Co2PtSi6 (Immm); SevenNet-l3i5 (machine-learned potential) (remark: without LO-TO splitting); highest-frequency Γ mode without LO–TO splitting 370 cm-1
Mg2Pb4S5Se (P3m1); MS2; calculated E_gap 1.4 eV
BiSb5Se9, 2D slab, +2.4% in-plane uniaxial strain perpendicular to the shortest lattice vector, other dimensions fixed; LAK; ionization potential (IP) 5.6 eV
NbWTe3S, 2D slab, lattice parameters set to NbWSe3S values; HSE03; calculated E_gap 0.0 eV
ilmenite magnesium metastannate; PET-OMat-S (machine-learned potential); volume per atom 12 Å³ per atom
CoNi3Si4 (R3), (0001) plane strained biaxially by -2%; r²SCAN; mean density of states in a window of roughly ±0.2 eV centred on E_F 0.255 states/eV per atom
ordered W0.5Mo0.5O3 (Cmm2), uniaxially strained by -3% along [001]; GGA-PBE (remark: doubtful); harmonic average of the effective mass of holes over crystal directions 1.777 m0
ScMnO3 (R-3c); GGA-PBE; density ρ 4.587 g/cc; ⟨d_NN⟩ 1.998 Å; lattice parameter along the a axis 5.338 Å; length of lattice vector c 13.02 Å; average nearest-neighbor distance at the 3-coordinate Sc site 2.024 Å [measured: ScMnO3 (hexagonal, LuMnO3 type, P63cm): density = 4.48 g/cm³ (X-ray)]
titanium orthosilicate (TiSiO4) (Cmmm), +1.6% (001) biaxial strain, out-of-plane dimension fixed; HSE; calculated E_g (direct) 2.654 eV
TaMo5N6 (P3m1); MACE-MPA-0 (machine-learned potential); minimum optical phonon frequency ω_min at the Γ point (imaginary modes negative) 25.39 cm-1
ordered NiSi0.25Ge0.75 (Pm), -2.4% (100) biaxial strain, out-of-plane dimension fixed; DFT-LDA; mean density of states in a window of roughly ±0.2 eV centred on E_F 0.270 states/eV per atom; elastic strain energy 17.34 meV per atom; average in-plane normal stress (+ tensile, − compressive) -9.934 GPa
MnNi2 (I4/mmm); GGA-PBE; density ρ 8.090 g/cc; ⟨d_NN⟩ 2.510 Å; lattice parameter along the a axis 2.638 Å; length of lattice vector c 10.16 Å; average nearest-neighbor distance at the 10-coordinate Mn site 2.551 Å
Ba4SrSn5O15 (P4/mmm); r²SCAN; ΔE_f -2.5 eV/atom
TiMoCo4 (F-43m); LAK; mean density of states in a window of roughly ±0.2 eV centred on E_F 1.579 states/eV per atom
ordered W0.5Mo0.5N (P63/mmc); PET-OMat-S (machine-learned potential); c44 208.1 GPa; isotropic Poisson ratio (VRH) 0.275; longitudinal wave velocity of the polycrystalline aggregate 7.167 km/s; v_t (polycrystal) 3.995 km/s; θ_D from the mean sound velocity 611.3 K
YPbPO (P4/mmm); r²SCAN; mean density of states in a window of roughly ±0.2 eV centred on E_F 0.174 states/eV per atom; mean Fermi velocity ⟨v_F⟩ 5.524 10⁵ m/s
wurtzite zinc telluride (P63mc); PBE0; calculated E_gap 2.9 eV [measured: ZnTe (P63mc): band gap = 2.3 eV (nanostructure, micro-photoluminescence of single nanowires at room temperature)]
D019 Mg3Al; r²SCAN; density ρ 2.025 g/cc; ⟨d_NN⟩ 3.028 Å; lattice parameter along the a axis 6.126 Å; length of lattice vector c 5.041 Å; average nearest-neighbor distance at the 12-coordinate Mg site 3.074 Å
ordered ReS0.5Se1.5, 2D slab; GGA-PBEsol; ⟨d_NN⟩ 2.439 Å; geometric thickness (center to center of the outermost atoms) 3.555 Å; lattice parameter along the a axis 3.081 Å; cell parameter along the b axis 5.824 Å; average nearest-neighbor distance at the 6-coordinate Re site 2.498 Å
W3Ag (P2/m); PET-OMAD-S (machine-learned potential) (remark: without LO-TO splitting); highest-frequency Γ mode without LO–TO splitting 211 cm-1
boron nitride (BN) (P-6m2); GFN1-xTB (tight binding); volume per atom 9 Å³ per atom [measured: BN (F-43m): volume = 5.91 Å³/atom (diffraction)]
t-tellurium, (0001) plane strained biaxially by +1%; GGA-PBEsol; volume per atom 32 Å³ per atom [measured: unstrained Te (P3221): volume = 33.77 Å³/atom (diffraction)]
CdCoSe2 (R3m); optB88-vdW; volume per atom 24 Å³ per atom
ordered AlSe0.75S0.25 (P3m1), uniaxially strained by +1% along [11-20]; PBE+D3(BJ); minimum optical phonon frequency ω_min at the Γ point (imaginary modes negative) 21.70 cm-1; direction-averaged optical dielectric constant 6.528